Simulation summary

With BEEF-vdW, we obtain for orthorhombic NbCuNi6 (No. 65) (external pressure of 2 GPa) a volume of 11.8 Å³/atom. With DFT-r2SCAN, we obtain for SiGe9 (I-4m2) (-1.6% uniaxial strain along [110]) a strain energy per atom of 1.933 meV atom⁻¹ and a σ (uniaxial, tension positive) of -1.701 GPa. With DFT-r2SCAN, we obtain for monoclinic V5Cu (No. 10) a lattice constant a of 4.281 angstrom, a cell length b of 3.022 angstrom, a c of 6.381 angstrom, a mass density of 6.796 g/cm³, an avg. NN distance rNN of 2.493 angstrom and an average distance from Cu to its 14 nearest neighbors of 2.746 angstrom. Calculations on rhombohedral calcium nitride hydride (No. 160) with DFT-HSE06 yield a mass density of 2.396 g/cm³, an avg. NN distance rNN of 2.457 angstrom, a lattice constant a of 3.522 angstrom, a c of 18.42 angstrom and a ⟨dNN⟩ (Ca site, 6-fold coordination) of 2.558 angstrom. Calculations on WNi3Cu2 (P4/mmm) (on the lattice of WNi3Zn2) with TPSS yield an average DOS within approximately ±0.2 eV of the Fermi level of 0.832 states/eV per atom. With DFT-r2SCAN, we obtain for trigonal RbNaTeCl6 (No. 149) (under uniaxial strain of -3.6% in the [1-100] direction) a strain averaged over the two transverse directions of 1.520 %. With HLE17, we obtain for trigonal KNaCu2Te2 (No. 164) a mh* (harmonic average over directions) of 0.291 m₀. With rVV10, we obtain for monoclinic indium monoselenide (No. 12) (under uniaxial strain of -1.5% in the [001] direction) (remark: doubtful: it relaxed to a cell whose proportions differ from the given one's by over 8%; without LO-TO splitting) a highest-frequency Γ mode without LO–TO splitting of 200 cm^-1. Experiment gives unstrained InSe (gamma (layered), R3m) a highest zone-centre phonon of 227 cm⁻¹ (Raman). Calculations on HgZn4SSe4 (R3m) with DFT-r2SCAN yield a ΔEf of -0.73 eV atom⁻¹. With DFT-r2SCAN, we obtain for Ni2Co3Pd (P-6m2) (-1.5% biaxial strain in the (11-20) plane) (remark: without LO-TO splitting) a highest-frequency Γ mode without LO–TO splitting of 308 cm^-1. With DFT-r2SCAN, we obtain for orthorhombic Sc3Al2N5 (No. 71) a bulk modulus K of 231 GPa. Calculations on rhombohedral CsInBr2 (No. 166) (biaxially strained by +2.25% in the (0001) plane, cell otherwise fixed) with rev-vdW-DF2 yield a calculated band gap of 2.52 eV. Calculations on monoclinic K2LaBiS4 (No. 10) with DFT (LDA) (remark: doubtful) yield a me* of 0.39 m₀. With DFT-HSE06, we obtain for trigonal CaPbSO6 (No. 149) a calculated band gap of 3.33 eV. Calculations on rhombohedral TlBiSTe (No. 160) (in the KBiSTe lattice) with PET-OMAD-S (machine-learned potential) yield a min. optical phonon freq. at Γ (imag. as negative) of 38.43 cm^-1. Calculations on rhombohedral MgZnSe2 (No. 166) with DFT (LDA) (remark: doubtful) yield a mh* (harmonic average over directions) of 0.532 m₀. With optB86b-vdW, we obtain for monoclinic MgAgGaSe3 (No. 8) a volume of 25.6 Å³/atom. With DFT-PBEsol, we obtain for TaCo2Al (Fm-3m) (-2.25% uniaxial strain along [110]) a net magnetic moment μ of 0.48 Bohr magnetons per atom. Experiment gives unstrained TaCo2Al (L2_1, Fm-3m) a saturation moment per atom of 0.375 μB. With DFT-r2SCAN, we obtain for hexagonal CaRuAs (No. 187) a ρ0λ along c of 28.54 10⁻¹⁶ Ω m². With DFT (LDA), we obtain for Ge3Si (P-4m2) (at 4 GPa) a calculated minimum direct band gap of 0.532 eV. With SevenNet-l3i5+D3(BJ) (machine-learned potential), we obtain for triclinic Mg6S2Te3Se (No. 1) a ΔEf of -1.09 eV atom⁻¹. Calculations on tetragonal SrRuP (No. 129) with DFT-HSE06 (remark: doubtful: it includes the strain energy of another functional's geometry) yield a ΔEf of -0.98 eV atom⁻¹. Calculations on tetragonal AgPbSeF (No. 129) (-1.5% (001) biaxial strain) with DFT-r2SCAN yield a static k value of 74.1. With DFT (LDA), we obtain for monoclinic SrCaS4 (No. 13) a me* of 0.56 m₀.